First-principles data

According to DFT-PBE, the (110) surface plane of ferroelectric sodium nitrite (8.9 Å thick layer) has an electron affinity of 3.22 eV.
According to DFT-PBEsol, the (11-20) surface plane of Al2 As1 P1 (R3m) (5.9 Å thick layer) has an ionization energy of 5.46 eV.
According to DFT-PBE, the (010) surface of HfZrO4 (Pc) (5.2 Å film) (remark: doubtful: it includes the strain energy of another functional's geometry) has a surface energy of 1.06 J/m².
According to DFT-PBE, the (10-10) surface plane of In1 Tl1 (R-3m) (6.0 Å thick layer) has a work function of 3.92 eV.
At the DFT (r2SCAN) level, a neutral indium-on-gallium antisite defect in Ga1 In3 P1 Sb3 (Amm2) (32 atoms/cell) shows a mean outward shift of the defect site's first shell of neighbours of 0.134 Å and a largest shift of a host atom of 0.145 Å.
According to DFT-PBE, silver(I) arsenate (P-43n) has a volume of 15.1 Å³ per atom. As measured, Ag3AsO4 (P-43n) has a volume of 14.31 Å³/atom (diffraction).
According to DFT (r2SCAN), the (100) surface plane of Ag1 Cu2 Ni1 (I-4m2) (3.7 Å thick layer) has a mean distance to the nearest neighbour of 2.467 Å, a distance between the film's outermost nuclei of 2.627 Å and a shortest distance between two atoms of 2.414 Å.
At the DFT-PBE level, K2BrCl (P4/mmm) shows a volume of 30.6 Å³ per atom.